Calculated properties

| Formula | Space group | Functional | Theoretical Eg (direct) [eV] | Theoretical band gap with SOC [eV] | experiment |
|---|---|---|---|---|---|
| cubic O2Zr | - | HSE06 | 5.38 | 4.98 | band gap 5.8 eV (cubic fluorite, indirect); O2Zr (monoclinic, P21/c): smallest direct gap 5.3 eV (electron energy loss spectroscopy) |
| Ba4SrF10 | I4/m | HSE06 | 8.84 | 8.74 | - |